First-principles data

We ran r2SCAN on tetragonal WSi2 (I4/mmm) and found that its volume is 13.4 A^3/atom. In the lab, it shows a volume of 13.48 Å³/atom (diffraction).
When Sb(BF4)F4 (Cmcm) is calculated with r2SCAN+rVV10, the volume is 12.8 A^3/atom.
We ran r2SCAN on CaIrO3F (Pnn2) and found that its volume is 11.8 A^3/atom.
We ran r2SCAN on MnCoNi2Al2 (P4/mmm) and found that its volume is 11.9 A^3/atom.
We ran r2SCAN+rVV10 on ScGaTe2Se (Cmc21) and found that its volume is 29.0 A^3/atom.
We ran r2SCAN+rVV10 on K2GeO2S (Cmcm) and found that its volume is 18.0 A^3/atom.
We ran r2SCAN+U on NiPd2O5 (Cmcm) and found that its volume is 11.0 A^3/atom.
We ran r2SCAN on Ir2FeGa (Cmcm) and found that its volume is 13.6 A^3/atom.
When Zr5TiN2 (Pmma) is calculated with r2SCAN, the volume is 17.4 A^3/atom.
We ran r2SCAN+U+rVV10 on ScSiF7 (Imma) and found that its volume is 13.0 A^3/atom.
When LaMgGaTe4 (Pnma) is calculated with r2SCAN+rVV10, the volume is 34.5 A^3/atom.
When La3GaP4 (Cmc21) is calculated with r2SCAN+rVV10, the volume is 25.9 A^3/atom.